Simulation summary

At the DFT (r2SCAN) level, tetragonal ordered CdSnSe₁.₅Te₀.₅ in P4mm, #99 (same cell size and shape as Pb₂Sn₂Se₃Te) shows a DOS near EF (about ±0.2 eV) of 0.077 states/eV per atom. According to MGGAC, Heusler Co₂MnGa in Fm-3m, #225 has a magnetization M of 1.11 μ_B/atom. As measured, it has a saturation moment per atom of 1.012 μB (L21 full Heusler (Cu2MnAl type), magnetometry). At the DFT (r2SCAN) level, tetragonal Sr₃NiN₂O in P4/mmm, #123 shows a reciprocal of the direction-averaged inverse hole effective mass of 0.971 mₑ and a maximum site-projected spin moment of 1.064 Bohr magnetons. At the PET-MAD-S 1.6 (machine-learned potential) level, monoclinic In₈Al₂N₈BiSb in Pm, #6 shows a ΔEf of -0.06 eV/atom. At the r2SCAN+rVV10 level, monoclinic ReMo₂Te₆ in C2/m, #12 shows a ΔEf of -0.07 eV/atom. At the PET-OMat-S (machine-learned potential) level, rhombohedral Pb₄Zn₃Se₇ in R3m, #160 (remark: without LO-TO splitting) shows a highest-frequency Γ mode without LO–TO splitting of 181 cm-1. At the PBEsol+D3(BJ) level, BaAg2 in P6/mmm shows a volume of 26.2 Å^3/atom. Experimentally, BaAg2 (Imma) has a volume of 28.16 Å³/atom (diffraction). According to HISS+SOC, orthorhombic Mo₃B₄ in Immm, #71 has a volume of 9.4 Å^3/atom. According to SevenNet-l3i5 (machine-learned potential), tetragonal Pb₂RuTaO₆ in P4/mmm, #123 has a volume of 13.3 Å^3/atom. According to PBEsol+D3(BJ), orthorhombic strontium stannate in Imma, #74 (remark: doubtful) has a reciprocal of the direction-averaged inverse hole effective mass of 1.843 mₑ. At the hybrid DFT (HSE06) level, hexagonal BaRh₃Zn₂ in P6/mmm, #191 ((0001) plane strained biaxially by -3.6%, remaining dimensions unchanged) (remark: doubtful: the average over energy may be far from the value at the Fermi level itself, and can even change the other way) shows a DOS near EF (about ±0.2 eV) of 0.388 states/eV per atom. According to DFT (PBEsol), orthorhombic In₅AlP₅Sb in Pmm2, #25 (ε_[100] = -1%, uniaxial) (remark: doubtful: the gap is so narrow that the bands may be inverted) has a reciprocal of the direction-averaged inverse hole effective mass of 0.337 mₑ. According to MACE-MPA-0 (machine-learned potential), tetragonal magnesium metaborate in I4/m, #87 has a ΔEf of -2.53 eV/atom. At the r2SCAN+D3(BJ) level, orthorhombic mercuric oxide (ε_[100] = -1.5%, uniaxial) shows an effective mass of electrons of 1.06 mₑ. According to GAM, trigonal PdRu₆Sn₄ in P3m1, #156 (remark: doubtful: it includes the strain energy of another functional's geometry) has a ΔEf of -0.02 eV/atom. According to PET-MAD-S 1.6 (machine-learned potential), monoclinic ordered In₀.₆Ga₀.₄P₀.₄Sb₀.₆ in C2, #5 has an arithmetic mean of the Voigt and Reuss shear moduli of 28.30 GPa, a VRH Young's modulus of 72.01 GPa, a Poisson's ratio νH in the Hill approximation of 0.272, a calculated Vickers hardness (empirical relation) of 4.273 GPa, a polycrystalline longitudinal elastic wave velocity vl of 4.128 km s⁻¹ and a transverse wave speed cT in a polycrystalline solid of 2.309 km s⁻¹. At the DFT (r2SCAN) level, trigonal ordered Mg₀.₅Zn₀.₅O in P3m1, #156 (ε_[11-20] = +1.5%, uniaxial) shows an effective mass of electrons of 0.28 mₑ. At the v2-sregTM level, hexagonal ScPdSn in P-62m, #189 (+2% [0001] uniaxial strain, lateral dimensions fixed) shows a DOS near EF (about ±0.2 eV) of 0.372 states/eV per atom. At the HSE06+D3 level, trigonal TiSn₃SSe₇ in P3m1, #156 (biaxially strained by +0.75% in the (0001) plane) shows a calculated band gap of 0.84 eV. According to DFT (PBEsol), Hg2Mg2SeTe3 in P3m1 has a volume of 32.6 Å^3/atom. According to PBEsol+SOC, tetragonal CeRu₂P₂ in I4/mmm, #139 has a DOS near EF (about ±0.2 eV) of 0.977 states/eV per atom. According to r2SCAN+rVV10, trigonal CaCdZn₂O₄ in P3m1, #156 (remark: doubtful: it includes the strain energy of another functional's geometry) has a ΔEf of -1.84 eV/atom. At the CHGNet 0.3.0 (machine-learned potential) level, rhombohedral Ni₄ZnO₈ in R-3m, #166 shows a bulk modulus B of 71 GPa. At the GW (G0W0@HSE06) level, monoclinic Ge₂Sb₂Se₅ in Cm, #8 (ε_[100] = +1%, uniaxial) shows a calculated lowest direct bandgap of 0.293 eV. At the DFT (r2SCAN) level, triclinic C₁₀H₁₀AuN₂S₈ in P-1, #2 shows a calculated lowest direct bandgap of 0.305 eV. According to EAM (force field), Ta5W3 in R32 (+2% uniaxial strain along [0001], other dimensions held) has a strain energy of 6.451 meV atom⁻¹ and a uniaxial stress (+ tensile, − compressive) of 5.842 GPa. According to DD-r2SCANH, tetragonal CsHBr₂ in I4/mcm, #140 (strained +2.25% in shear between [110] and [001]) has a calculated lowest direct bandgap of 7.340 eV. According to DFT (LDA), monoclinic TlGeTe₃ in P2₁/m, #11 (remark: doubtful: the cell's symmetry or starting geometry may have kept it from a lower structure) has a DOS near EF (about ±0.2 eV) of 0.424 states/eV per atom. At the r2SCAN+D3(BJ)-ATM level, trigonal Sc₃TiSn₂N₂ in P3m1, #156 (biaxially strained by +1.6% in the (0001) plane) shows a volume of 16.4 Å^3/atom. According to vdW-DF, cubic Ti₃GaC in Pm-3m, #221 has a ΔEf of -0.65 eV/atom. At the hybrid DFT (HSE06) level, orthorhombic barium tungstate in Cmcm, #63 shows a calculated lowest direct bandgap of 3.436 eV. At the r2SCAN+D3(BJ) level, triclinic C₇H₇NO₃S in P-1, #2 (at 4 GPa) (remark: without LO-TO splitting) shows a highest-frequency Γ mode without LO–TO splitting of 3276 cm-1.